Computed values

r²SCAN predicts that V3CrSi8 (space group C222) has a modulus of rigidity of 145 GPa and a Young's modulus of elasticity of 344 GPa.
HSE06+D3 predicts that tetragonal Ba$_{3}$Lu$_{2}$O$_{5}$Cl$_{2}$ (space group I4/mmm, tetragonal) has a cell volume per atom of 18.9 Å³ per atom.
r2SCAN+D4 gives ThNI (space group P4/nmm) a mass density of 7.80 g/cc and a formation energy with respect to competing phases of -368 meV per atom.
r²SCAN gives Ca3Ga2As4 (space group C2/c) a calculated band-gap energy of 0.96 eV.
HSE predicts that monoclinic Na$_{4}$Li$_{11}$Nb$_{5}$O$_{20}$ (space group P2/c, monoclinic) has a calculated smallest valence-to-conduction band separation at the same k-point of 5.70 eV and a formation energy with respect to competing phases of 11 meV per atom.
r2SCAN+U gives monoclinic Pb$_{2}$Mn$_{3}$O$_{8}$ (space group C2/m, monoclinic) a mass density of 6.77 g/cc and a formation energy with respect to competing phases of 0 meV per atom.
When Li4GeS4 (Pnma) is measured, the volume is 18.59 Å³/atom (diffraction). r²SCAN gives tetragonal Li$_{4}$GeS$_{4}$ (space group I$\bar{4}$2m, tetragonal) a cell volume per atom of 20.2 Å³ per atom.
HSE gives tetragonal Mn$_{2}$Be$_{4}$As$_{2}$Te$_{3}$ (space group I$\bar{4}$m2, tetragonal) a calculated smallest valence-to-conduction band separation at the same k-point of 1.03 eV.
r²SCAN predicts that orthorhombic LaGdSb$_{4}$ (space group Cmc2$_{1}$, orthorhombic) has a maximum on-site magnetic moment of 7.10 μB, a magnetization of 0.00 T, a Fermi-level spin polarization magnitude of 0.0 % and an energy gain of the FM state over the most stable alternative spin configuration of -7 meV per magnetic atom.
GGA-PBE predicts that Cr3O5 (space group C2/c) has a maximum on-site magnetic moment of 2.05 μB, a magnetization of 0.00 T and an energy gain of the FM state over the most stable alternative spin configuration of -1 meV per magnetic atom.
Measurements on Ge (diamond, Fd-3m) find a density of 5.32 g/cm³ (298 K). Measurements on Ge (phase not stated) find a cohesive energy of 375 kJ/mol, or 3.89 eV per atom (standard atomisation enthalpy at 298 K). r²SCAN predicts that rhombohedral Ge (space group R$\bar{3}$m, rhombohedral) has a mass density of 5.31 g/cc, a formation energy with respect to competing phases of 65 meV per atom, a cohesive energy E$_{c}$ of 3.81 eV per atom and a density of states at the Fermi level of 0.14 per eV per atom.
an optimally tuned hybrid (PBE-based) predicts that monoclinic LuNbO$_{4}$ (space group P2/c, monoclinic) has a tuned short-range exact-exchange admixture of 23.5 % and a spread Ω of the Wannier function used in the optimal tuning of 1.13 Å².